Computed values

Calculations on tetragonal CrRh2Sn in I4/mmm, No. 139 (+2% uniaxial strain along [110]) with rev-vdW-DF2+SOC yield a net magnetic moment μ of 0.0 μB per atom.
With PET-OMat-S (machine-learned potential), we obtain for tetragonal MgAu5Al in P4/mmm, No. 123 a Voigt–Reuss–Hill shear modulus of 26.90 GPa, an aggregate Young's modulus Y (VRH) of 74.50 GPa, a stiffness matrix element C11 of 141.1 GPa, a stiffness matrix element C12 of 79.58 GPa, a stiffness matrix element C13 of 97.32 GPa and a stiffness matrix element C33 of 142.2 GPa.
Calculations on rock-salt YN in Fm-3m (-3% uniaxial strain along [001]) with optB88-vdW (remark: without LO-TO splitting) yield a top zone-centre optical mode of 310 cm^-1.
With r2SCAN, we obtain for monoclinic In2S3 in C2/m, No. 12 a formation energy of -0.7 eV per atom. Measurements on In2S3 (I41/amd) find a formation enthalpy of -355.8 kJ/mol (298 K).
Calculations on trigonal Hf2Sn3S10 in P-3m1, No. 164 (+5.4% shear strain between [11-20] and [0001]) with MACE-MPA-0+D3(BJ) (machine-learned potential) (remark: without LO-TO splitting) yield a top zone-centre optical mode of 352 cm^-1.
With r2SCAN, we obtain for rhombohedral SrClBr in R-3m, No. 166 (-0.5% biaxial strain in the (11-20) plane) a calculated smallest valence-to-conduction band gap at the same k-point of 5.421 eV.
With HSE12s, we obtain for In3GaN2Sb2 in Cm a calculated electronic band gap of 0.0 eV.
With HSE06, we obtain for BC8 Si an atomic volume of 18 Å³ per atom. Experimentally, it has a volume of 18.26 Å³/atom (diffraction).
With SCAN+rVV10, we obtain for Sb2AsS2 in C2/m an atomic volume of 24 Å³ per atom. As measured, it has a volume of 24.04 Å³/atom (diffraction).
With B3PW91, we obtain for tetragonal Fr2LuAgI2Br4 in I4/mmm, No. 139 (remark: doubtful: it includes the strain energy of another functional's geometry) a mixing energy relative to Fr2LuAgBr6 and Fr2LuAgI6 in the Fm-3m structure of 3.732 meV atom⁻¹.
With r2SCAN, we obtain for cubic CaYIr4 in F-43m, No. 216 (remark: doubtful) a resistivity ρ at 300 K of 146 micro-ohm cm.
With WC+SOC, we obtain for trigonal Ba2NH in P-3m1, No. 164 a calculated electronic band gap of 1.5 eV.